First-principles data

At the r²SCAN+rVV10 level, monoclinic In₃NbS₆ (indium niobium sulfide) (Cm) shows a calculated band gap of 0.1 eV.

Experiment gives RuSe2 (Pa-3) a volume of 17.42 Å³/atom (diffraction). At the r²SCAN+rVV10 level, monoclinic ruthenium diselenide (P2₁/m) shows a volume of 20 Å³/atom.

At the DFT-r2SCAN level, monoclinic LiMgTi₃VN₆ (C2) shows a shear modulus of 168 GPa and a Young's modulus of 401 GPa.

At the DFT-r2SCAN level, a (101) slab of tetragonal NbTc₂ intermetallic (I4/mmm) shows a work function of 4.4 eV.

At the DFT-r2SCAN level, Ni2ZnB2 (Cmmm) shows a shear modulus of 93 GPa and a Young's modulus of 241 GPa.

According to r²SCAN+rVV10, monoclinic CuPtS₂ (copper platinum sulfide) (P2/m) has a formation energy of -0.3 eV/atom.

According to r²SCAN+rVV10, hexagonal Pt₂SnVSe₆ (platinum tin vanadium selenide) (P6₃/mcm) has a largest atomic moment of 2.16 μB, a magnetisation of 0.00 T, a size of the spin polarisation at Fermi level of 0.00 % and a lead of parallel spins over the best other order of -4 meV per magnetic atom.

At the DFT-r2SCAN level, tetragonal V₂Pd₅Cu intermetallic (P4/mmm) shows a formation energy of -0.2 eV/atom.

According to DFT-r2SCAN, triclinic Ir₂O₃F (P1̄) has a volume of 11 Å³/atom.

At the DFT-r2SCAN level, LaZn2 (Imma) shows a net magnetic moment of 0.0 μB/atom.

According to r²SCAN+U, orthorhombic MnFeIn₂O₆ (manganese iron indium oxide) (Pnma) has a density of 6.18 g/cm³ and an energy above competing phases of -1 meV/atom.

At the vdW-DF-cx level, rhombohedral Ge₆AsTe₆Br₃ (R3m) shows a volume of 31 Å³/atom.

According to r²SCAN+U, monoclinic Li₅Fe₃(PO₄)₄ (P2₁/c) (element: Li) has a mean binding energy of the Li of 4.61 eV, a mean voltage for removing all the Li of 4.61 V, a swelling with the Li, against the emptied crystal of -5.1 %, an energy above rivals with all the Li removed of 172 meV per atom and a specific energy as a cathode for Li of 1061 Wh/kg.

At the DFT-r2SCAN level, Ba3Al2Ir2O12 (Pn-3m) shows a formation energy of -2.1 eV/atom.

According to DFT-r2SCAN, cubic RhIr₂S₄ (rhodium iridium sulfide) (Fd3̄m) has a volume of 17 Å³/atom.

At the DFT-r2SCAN level, V3PdAu2 (Pmmn) shows a density of 11.69 g/cm³, an energy above competing phases of 76 meV/atom, a cohesive energy of 4.28 eV/atom and a states at Fermi level of 0.63 per eV per atom.